compound	space group	case	functional	remark	result	experiment
MgGeO3 (magnesium metagermanate)	C2/m	(100) surface plane, 11.6 Å film	r²SCAN	doubtful: it includes the strain energy of another functional's geometry	E_surf 0.9 J m-2	-
2H-copper gallium oxide	P63/mmc	(11-20) surface plane, 7.6 Å film	HSE06	-	theoretical minimum direct band gap 2.017 eV	bulk CuGaO2 (Pna21): band gap 1.47 eV (powder, diffuse reflectance absorption edge)